When As substituting for Te in AgInSeTe in R3m (1 in 7) is calculated with vdW-DF-cx (remark: doubtful: it includes the strain energy of another functional's geometry), the substitution energy is 0.59 eV.
We ran rev-vdW-DF2 on the neutral Ir vacancy in orthorhombic AlIrLa in Pnma (supercell of 24 atoms) and found that its density of states within about 0.4 eV of the Fermi level is 0.610 states/eV per atom.
We ran rev-vdW-DF2 on a film with its surfaces parallel to the (001) planes of Pb8Te (film thickness ~10 Å) and found that its work function is 4.03 eV.
We ran DFT (r2SCAN) on monoclinic Cs2F4O2Os in C2/m and found that its formation energy is -2.26 eV/atom.
When a neutral interstitial C atom in tetragonal InRu3Zr2 in P4/mmm (supercell size: 24 atoms, reference: pure elements) is calculated with rev-vdW-DF2 (remark: doubtful: it includes the strain energy of another functional's geometry), the formation energy is 0.88 eV.
When a neutral N self-interstitial in orthorhombic N7NbTa6 in Amm2 (supercell size: 28 atoms, reference: pure elements) is calculated with DFT (r2SCAN), the formation energy is 5.41 eV.
We ran HISS on the neutral S vacancy (site 2 of 4) in trigonal MgS2Se2Zn3 in P3m1 (supercell of 64 atoms) and found that its calculated widest gap near the Fermi level is 2.354 eV and its calculated gap between filled and empty levels is 2.354 eV.
When orthorhombic NPtZr3 in Cmcm is calculated with PET-OMAD-S (machine-learned potential), the bulk modulus is 162 GPa.
Experimentally, ZnTe (F-43m) has a surface energy of 0.56 J/m² ((110) face, fracture energy, fracture experiments). We ran PET-OMat-S (machine-learned potential) on the (11-20) surface of ZnTe in P6422 (11.4 Å film) and found that its surface energy is 0.27 J/m2.
We ran hybrid DFT (HSE06) on a Pt-for-Au substitution in tetra-auricupride (AuCu) (1/16 substitution) and found that its density of states within about 0.4 eV of the Fermi level is 0.215 states/eV per atom.
We ran DFT (r2SCAN) on an As-for-Ge substitution in orthorhombic GeLa5Rh2 in Fmmm (1/4 substitution) and found that its substitution energy is -1.14 eV.
When the (001) face of orthorhombic CuPSe in Pnma (film 10.7 angstroms in thickness) is calculated with hybrid DFT (HSE06), the work function is 5.34 eV.
We ran HISS on the (100) face of tetragonal AuBi2Ca in P4/nmm (film 11.7 angstroms in thickness) (remark: doubtful: it includes the strain energy of another functional's geometry) and found that its surface energy is 0.50 J/m2.
We ran HSE03 on the (100) surface of CaAuCuGe2 in I-4m2 (8.5 Å film) (remark: doubtful: it includes the strain energy of another functional's geometry) and found that its surface energy is 0.94 J/m2.
We ran rev-vdW-DF2 on a Sb-for-Bi substitution in orthorhombic BiLuO3 in Pnma (12.5% Sb doping) and found that its calculated widest gap near the Fermi level is 2.803 eV and its calculated gap between filled and empty levels is 2.803 eV.
When monoclinic Ag2CdS3SiTe in Cm is calculated with optB88-vdW (remark: doubtful: it includes the strain energy of another functional's geometry), the formation energy is -0.42 eV/atom.
When the neutral Ir vacancy (site 1 of 2) in orthorhombic CrIr3 in Pmmn (Cr-rich environment, 32 atoms per supercell) is calculated with r²SCAN+rVV10, the formation energy is 1.35 eV.
In the lab, undoped LaVO4 (monoclinic monazite, P21/c) shows a band gap of 3.5 eV (powder). When Sr substituting for V in tetragonal LaVO4 in I41/amd (1 in 6) is calculated with DD-PBE0 (remark: doubtful), the calculated widest gap near the Fermi level is 1.854 eV.
We ran hybrid DFT (HSE06) on monoclinic B8MnV5 in C2 (remark: doubtful) and found that its energy of mixing from Mn3B4 and V3B4 in the Immm structure is 2.039 meV/atom.
We ran DFT (PBEsol) on MoRu4Co in P-6m2 and found that its bulk modulus is 307 GPa.
We ran DFT (r2SCAN) on a Sr-for-Ba substitution (18-fold site) in orthorhombic Ba3Ge16Ir4 in Fmmm (1/6 substitution) and found that its lattice constant a is 9.259 Å, its lattice constant b is 9.260 Å, its lattice constant c is 22.36 Å, its mean distance from the doped site to its 18 nearest neighbours is 3.505 Å and its change in volume per atom is -0.435 %.
As measured, Al2O3 (phase not stated) has a band gap of 8.86 eV (perpendicular). When monoclinic Al2O3 in Pm is calculated with GW (G0W0@r²SCAN), the calculated widest gap near the Fermi level is 7.248 eV and the calculated gap between filled and empty levels is 7.248 eV.
When monoclinic Ca3Ge4Ir2 in C2/m is calculated with r²SCAN+SOC (remark: doubtful: it includes the strain energy of another functional's geometry), the formation energy is -0.71 eV/atom.
When monoclinic BaSr2Zn in C2/m is calculated with r²SCAN+D3(BJ)-ATM, the density of states within about 0.4 eV of the Fermi level is 0.953 states/eV per atom.